Simulation summary

r2SCAN predicts that Fe₃Co₂Ni₇ (P2/m) has an average nearest-neighbor distance around Fe (CN = 12) of 2.487 Å.

r2SCAN gives NbWSSe₃ (Pmm2) a mean density of states in a window of roughly ±0.4 eV centred on E_F of 0.383 states/eV per atom.

rev-vdW-DF2 gives a 2D sheet of rhombohedral GeSe (R3m) (layer number N = 1) (remark: doubtful) an ionization energy of 6.3 eV. Measurements on GeSe (orthorhombic layered, Pnma) find an ionisation energy of 5.48 eV (XPS).

BLYP predicts that a (110) slab of HfTaC₂ (P4/mmm) (d_slab = 6.8 Å) has a mean density of states in a window of roughly ±0.2 eV centred on E_F of 0.277 states/eV per atom.

AM05 predicts that Au_Cd in ordered Cd₀.₅Hg₀.₅S₀.₅Se₀.₅ (R3m) (1 out of 7) (remark: doubtful) has a total magnetization of the cell of 0.461 μ_B and a maximum local spin moment of 0.102 μ_B.

HSE06@PBE gives a (0001) slab of CaMg₂Bi₂ (P3̄m1) (d_slab = 22.8 Å) an ionization energy of 4.0 eV.

PBE gives a (112̄0) slab of ordered In₀.₅Ga₀.₅Sb₀.₅As₀.₅ (P3m1) (d_slab = 4.4 Å) an ionization energy of 5.2 eV.

BLYP predicts that a (112̄0) slab of α-Zr (P6₃/mmc) (d_slab = 6.4 Å) (remark: doubtful: the cells may differ in a second way, such as a distortion that only some of them made, so their differences needn't come from the stated change) has a mean density of states in a window of roughly ±0.4 eV centred on E_F of 1.458 states/eV per atom.